First-principles data

Na15Pt8InH16F64 [C2] was studied in r2SCAN meta-GGA, where its average volume per atom equals 11.7 Å³ per atom. NiAs-type ZrTe was studied in r²SCAN+D4, where its average volume per atom equals 23.9 Å³ per atom. In experiments on ZrTe (P63/mmc), the volume is 22.49 Å³/atom (diffraction). Within r2SCAN meta-GGA, V6MnGa [R-3m] is found to have an average volume per atom of 13.0 Å³ per atom. Within r2SCAN meta-GGA, Ag3Cd [I4/mmm] is found to have an average volume per atom of 17.9 Å³ per atom.